Calculated properties

tetragonal LaPd₄Sn₆ [I-42m] was studied in r2SCAN meta-GGA, where its volume per atom equals 22.7 Å³/atom.
Within rev-vdW-DF2, monoclinic ordered Hf₀.₅Ti₀.₅Te₂ [P2/m] is found to have a volume per atom of 28.1 Å³/atom.
tetragonal CaCo₂Si₂ [I4/mmm] was studied in r2SCAN meta-GGA, where its volume per atom equals 14.8 Å³/atom.
tetragonal Na₂O [P4₂/mnm] was studied in r2SCAN meta-GGA, where its volume per atom equals 16.3 Å³/atom. Experimentally, Na2O (Fm-3m) has a volume of 14.25 Å³/atom (diffraction).
rhombohedral CaS₂O₆ [R3] was studied in rVV10, where its volume per atom equals 17.0 Å³/atom.
Within PET-OMat-S (machine-learned potential), tetragonal K₂NaScF₆ [I4/m] is found to have a volume per atom of 15.8 Å³/atom. When K2NaScF6 (Fm-3m) is measured, the volume is 15.20 Å³/atom (diffraction).
tetragonal LaNi₂Si₂ [P4/nmm] was studied in r2SCAN meta-GGA, where its volume per atom equals 16.1 Å³/atom.
Within HSE06 hybrid DFT, trigonal Rb₂KNb₃O₉ [P3m1] is found to have a volume per atom of 13.4 Å³/atom.
orthorhombic ordered W₁.₅Mo₁.₅Al [Pmm2] was studied in r2SCAN meta-GGA, where its volume per atom equals 15.2 Å³/atom.
tetragonal SrCaSb [I4/mmm] was studied in GGA-PBEsol, where its volume per atom equals 33.3 Å³/atom.
monoclinic B₂Al₈P₂Sb₇As [Pm] was studied in MACE-MPA-0 (machine-learned potential), where its volume per atom equals 24.8 Å³/atom.
Within PET-MAD-S 1.6 (machine-learned potential), Rb3Li3ZnCd2S6 [F222] is found to have a volume per atom of 23.5 Å³/atom.
Within r²SCAN+rVV10, monoclinic MnIrCl₆ [C2] is found to have a volume per atom of 22.4 Å³/atom.
Within GGA-PBEsol, monoclinic Pt₈Ag₃PdGe₄ [Cm] is found to have a volume per atom of 15.4 Å³/atom.
Within PET-OMat-S (machine-learned potential), orthorhombic Pt₂Al [Pnma] is found to have a volume per atom of 14.9 Å³/atom.
Within PET-OMat-S (machine-learned potential), monoclinic ordered Sr₁.₅Ca₀.₅Pd₂CuGe₃ [Cm] is found to have a volume per atom of 21.1 Å³/atom.
monoclinic ordered CdSe₀.₂₅Te₀.₇₅ [Cm] was studied in Stillinger-Weber (force field), where its volume per atom equals 32.3 Å³/atom.
Ge2Bi2Se5 [Cm] was studied in PET-OMAD-S (machine-learned potential), where its volume per atom equals 26.4 Å³/atom.
wolframite-type ScNbO₄ was studied in r2SCAN meta-GGA, where its volume per atom equals 11.6 Å³/atom.
Within r²SCAN+D3(BJ)-ATM+SOC, Mg3WN3 [Cmcm] is found to have a volume per atom of 11.4 Å³/atom.
HgBi2 [P-3m1] was studied in GGA-PBEsol (remark: doubtful: it relaxed to a cell whose proportions differ from the given one's by over 8%), where its volume per atom equals 30.9 Å³/atom.
orthorhombic Cu₂GeSTe₂ [Imm2] was studied in r2SCAN meta-GGA, where its volume per atom equals 23.8 Å³/atom.
rhombohedral SnHgSe₂ [R3m] was studied in SevenNet-l3i5+D3(BJ) (machine-learned potential), where its volume per atom equals 30.1 Å³/atom.
Within GGA-PBEsol, monoclinic AgCu₇ [P2/m] is found to have a volume per atom of 12.0 Å³/atom.